Calculated properties

Al4IrPt3 [No. 146] / r2SCAN+rVV10 / theoretical Eg 0.00 eV
AlP3Sc2 [No. 187] / DFT-PBEsol / density of states within about 0.2 eV of the Fermi energy 0.191 states/eV per atom
Ti3CN2 [P-3m1], +1.5% biaxial strain in the (0001) plane / DFT (LDA) / lowest zone-center optical phonon frequency (negative if imaginary) 183.4 1/cm
Al2ZrO5 [Cmcm], +3% biaxial strain in the (001) plane / DFT (r2SCAN) / hole effective mass (harmonic mean over directions) 1.134 m_e / E(ε) − E(0) 18.89 meV per atom / mean in-plane stress σ∥ (positive = tensile) 8.838 GPa
scheelite-type BaO4W / PET-OMAD-S (machine-learned potential) / cell volume per atom 16.5 A^3/atom
GeBiSbSe4 [R3m], +0.75% biaxial strain in the (0001) plane / DFT (LDA) / density of states within about 0.2 eV of the Fermi energy 0.356 states/eV per atom
AlAsB3P3 [No. 156] / DFT-PBEsol / lowest zone-center optical phonon frequency (negative if imaginary) 89.97 1/cm
BaMnSb2 [I4/mmm], -1% biaxial strain in the (001) plane / DFT-PBE / a 4.415 Å / c lattice constant 24.75 Å / density 6.000 g cm⁻³ / ⟨dNN⟩ 3.037 Å / minimum first-shell distance around Sb 2.728 Å / longest Sb bond length in the first coordination shell 3.122 Å [lab value: unstrained BaMnSb2 (D023, I4/mmm): a = 4.53, c = 24.34 Å]
hexagonal LiO [P63/mmc], +0.5% uniaxial strain along [11-20] / DFT-PBEsol / mean strain normal to the load axis -0.089 %
BiLa [No. 225], in the unit cell of LaSb / DFT-PBEsol / bulk modulus K 65 GPa [lab value: BiLa (rock salt (B1), Fm-3m): bulk modulus 52 GPa (powder, high-pressure synchrotron XRD)]
Hg2MgSeTe2 [No. 44] / PET-OMat-S (machine-learned potential) (remark: without LO-TO splitting) / maximum zone-center phonon frequency (no LO-TO splitting) 250 1/cm
HfO8Si2Zr [No. 119], uniaxially strained by +2% along [001] / AM05 / theoretical lowest direct bandgap 4.814 eV
TaW3 [Ama2] / DFT-PBE / cell volume per atom 16.9 A^3/atom
SnSiO4 [Cmmm] / GW (G0W0@PBE) / theoretical Eg 4.41 eV
CaO9Pb2Zr3 [No. 99], in the unit cell of CaPb2Ti3O9 / DFT-PBEsol / ⟨dNN⟩ 2.046 Å / ⟨dNN⟩ (Zr site, 5-fold coordination) 1.967 Å
AlB2-type B2Ti, -2% (11-20) biaxial strain / DFT (r2SCAN) (remark: without LO-TO splitting) / maximum zone-center phonon frequency (no LO-TO splitting) 947 1/cm
AsBaY [No. 139] / SevenNet-l3i5 (machine-learned potential) / Hill shear modulus 22.27 GPa / Hill-averaged Young's modulus 58.13 GPa / elastic tensor component C11 79.02 GPa / elastic tensor component C12 39.00 GPa / elastic tensor component C13 29.17 GPa / elastic tensor component C33 94.60 GPa
InN4ScY2 [No. 160] / DFT-PBEsol / a 3.352 Å / c lattice constant 32.23 Å / density 6.252 g cm⁻³ / ⟨dNN⟩ 2.334 Å / minimum first-shell distance around Sc 2.264 Å / longest Sc bond length in the first coordination shell 2.328 Å
stannite-type Cu2SiTe4Zn / DFT-PBE / cell volume per atom 27.4 A^3/atom
NbO4Y [No. 4], under 6 GPa pressure / DFT-PBEsol / longest O bond length in the first coordination shell 2.340 Å / volume change -4.387 %
NbSe8TaW2 [No. 187], uniaxially strained by -1.5% along [11-20] / PBE+D3(BJ) / density of states within about 0.4 eV of the Fermi energy 0.380 states/eV per atom / E(ε) − E(0) 2.547 meV per atom / uniaxial stress σ (positive in tension) -2.561 GPa
InS, 2D slab / DFT (LDA) / hole effective mass (harmonic mean over directions) 3.525 m_e
WIrCoNi [Pmmm] / DFT-PBE / density of states within about 0.2 eV of the Fermi energy 0.748 states/eV per atom / average electron speed at the Fermi level 2.475 10⁵ m/s
AsBi3Se3 [No. 160] / GW (G0W0@PBE) / theoretical lowest direct bandgap 2.183 eV